First-principles data

formula; space group; experiment; theory; result
AgCdO₂; C2/m, No. 12; -; hybrid DFT (HSE06); calculated smallest valence-to-conduction band separation at the same k-point 0.97 eV
RbMnScF₆; Ima2, No. 46; -; DFT (r2SCAN); "theoretical density 3.09 g/cm^3; energy above the convex hull of competing phases 31 meV atom⁻¹; cohesive energy (E_coh) 5.02 eV atom⁻¹"
CdFeVO₅; C2/c, No. 15; -; r2SCAN+U; formation enthalpy -1.9 eV atom⁻¹
CaIrSi; P4/nmm, No. 129; -; DFT (PBE); "theoretical density 7.24 g/cm^3; energy above the convex hull of competing phases 8 meV atom⁻¹; cohesive energy (E_coh) 5.40 eV atom⁻¹; total DOS at the Fermi energy 0.53 per eV per atom"
zinc hexafluorozirconate; P3̄1c, No. 163; -; DFT (PBE); formation enthalpy -3.2 eV atom⁻¹
lanthanum fluoride; Pmmn, No. 59; LaF3 (P-3c1): band gap = 11.2 eV (at an unstated temperature); hybrid DFT (HSE06); calculated energy band gap 8.8 eV
double perovskite Ba₂MnMoO₆; Fm3̄m, No. 225; ordered moment = 3.87 μB (for Mn, 1.5 K, neutron powder diffraction); DFT (r2SCAN); "maximum local magnetic moment 4.13 Bohr magnetons; μ0M 0.00 T; E(lowest non-FM order) − E(FM) -23 meV per magnetic atom"
Ca₂Ag(PO₄)₂; P1̄, No. 2; -; DFT (r2SCAN); volume 13 Å^3/atom
Zr₅AlSn₃; P6₃/mcm, No. 193; volume = 21.16 Å³/atom (diffraction); DFT (r2SCAN); volume 22 Å^3/atom
beryllium silicon nitride; P2/m, No. 10; -; DFT (PBE); total magnetic moment per atom 0.0 μB per atom
BeClF; Cmc2₁, No. 36; -; DFT (r2SCAN); "theoretical density 2.04 g/cm^3; energy above the convex hull of competing phases 3 meV atom⁻¹; cohesive energy (E_coh) 4.57 eV atom⁻¹"
cobalt pyroborate; C2, No. 5; -; r2SCAN+U; "maximum local magnetic moment 2.50 Bohr magnetons; μ0M 0.00 T; E(lowest non-FM order) − E(FM) -22 meV per magnetic atom"
Cs₆GaBi₃; P2₁/m, No. 11; -; hybrid DFT (HSE06); calculated energy band gap 0.7 eV
Mg₃NF₃; Pm3̄m, No. 221; density = 3.18 g/cm³ (cubic, X-ray density, powder X-ray diffraction); DFT (r2SCAN); "theoretical density 3.21 g/cm^3; energy above the convex hull of competing phases -15 meV atom⁻¹; cohesive energy (E_coh) 4.61 eV atom⁻¹"
Li₅Ge₂; R3̄m, No. 166; -; DFT (r2SCAN); volume 15 Å^3/atom
Mn₃Hg₁₃S₄; C2/m, No. 12; -; r2SCAN+rVV10; volume 22 Å^3/atom
chromium triiodide; R3̄, No. 148; CrI3 (R-3): optical gap = 1.5 eV (film, 1 layer, differential reflectance); PBEsol+DMFT at 600 K, paramagnetic; "largest DMFT instantaneous on-site magnetic moment (z component) 3.48 Bohr magnetons; largest screened local moment along one axis from paramagnetic DMFT 3.3 Bohr magnetons; paramagnetic DFT+DMFT gap 1.4 eV"
LaBiO2Cl2; P4mm; -; r2SCANh; "calculated smallest valence-to-conduction band separation at the same k-point 3.88 eV; theoretical density 6.52 g/cm^3"
Lu₂FeNi₃Al₂; Pn3̄m, No. 224; -; DFT (r2SCAN); total magnetic moment per atom 0.0 μB per atom
Ac₃NS₃; C2/m, No. 12; -; hybrid DFT (HSE06); calculated energy band gap 2.6 eV
Li₂Be(CO₃)₂; R3, No. 146; -; DFT (r2SCAN); total magnetic moment per atom 0.0 μB per atom
Co2Cu; P-3m1; -; DFT (r2SCAN); "theoretical density 9.13 g/cm^3; energy above the convex hull of competing phases 51 meV atom⁻¹; cohesive energy (E_coh) 4.40 eV atom⁻¹; total DOS at the Fermi energy 0.60 per eV per atom"
L12 Mn3Ge; Pm-3m; -; DFT (PBE); volume 13 Å^3/atom
CaPbLu2O5; P21/m; -; DFT (r2SCAN); volume 15 Å^3/atom
Hf₃Os₂RhP₃; Amm2, No. 38; -; DFT (r2SCAN); calculated energy band gap 0.0 eV
KCaBi; Pnma, No. 62; -; DFT (r2SCAN); volume 38 Å^3/atom
Rb₃Na₂Y₅O₁₀; C2/m, No. 12; -; hybrid DFT (HSE06); calculated smallest valence-to-conduction band separation at the same k-point 5.24 eV
anti-CdCl2-type cesium oxide; -; density = 4.65 g/cm³, cohesive energy = 2.47 eV per atom (atomization enthalpy at 298 K, from measured heats, thermochemical cycle); r2SCAN+rVV10; "theoretical density 4.89 g/cm^3; energy above the convex hull of competing phases -151 meV atom⁻¹; cohesive energy (E_coh) 2.66 eV atom⁻¹"
MgBeSiC₂; P3m1, No. 156; -; HSEsol; volume 9 Å^3/atom
LiGaF4; Cmmm; -; DFT (r2SCAN); total magnetic moment per atom 0.0 μB per atom
Sr₂Cu₃O₄I₂; I4/mmm, No. 139; -; r2SCAN+rVV10; maximum local magnetic moment 0.67 Bohr magnetons
LuPd2Bi; Fm-3m; -; DFT (r2SCAN); calculated energy band gap 0.0 eV